Computed values

[AMSET (on r²SCAN's bands)] tetragonal YOF: electron drift mobility in the photodiode = 19.2 cm²/Vs, hole drift mobility in the photodiode = 4.6 cm²/Vs
[r2SCAN meta-GGA] tetragonal Mn3O4 (I41/amd) (remark: without LO-TO splitting): maximum zone-center phonon frequency (no LO-TO splitting) = 629 cm-1 [expt.: highest zone-centre phonon 660 cm⁻¹ (tetragonal spinel, single crystal, 300 K, Raman scattering)]
[r2SCAN meta-GGA] hexagonal HfTiB4(10-13) (P6/mmm): γ_surf = 3.49 J m-2
[r2SCAN meta-GGA] rhombohedral CdMn2SnO6 (R3): maximum atomic magnetic moment μ_max = 3.94 μ_B, magnetization = 0.82 T, energy advantage of parallel spin alignment over the best alternative arrangement = 30 meV per magnetic atom
[PBE0] orthorhombic Y3GaO6 (Cmc21): high-frequency relative permittivity = 3.64, wavenumber of the lowest optical phonon at the Γ point = 94 cm-1, top of the phonon spectrum at Γ with the LO–TO correction applied = 701 cm-1
[r2SCAN meta-GGA] tetragonal Fe13Co3 (P4/mmm): atomic volume = 11.5 Å³ per atom
[r2SCAN meta-GGA] alpha-Fe6Ga5: formation energy from the elements = -0.11 eV per atom
[r²SCAN+rVV10] trigonal SnTe2(01-12) (P-3m1): γ_surf = 0.31 J m-2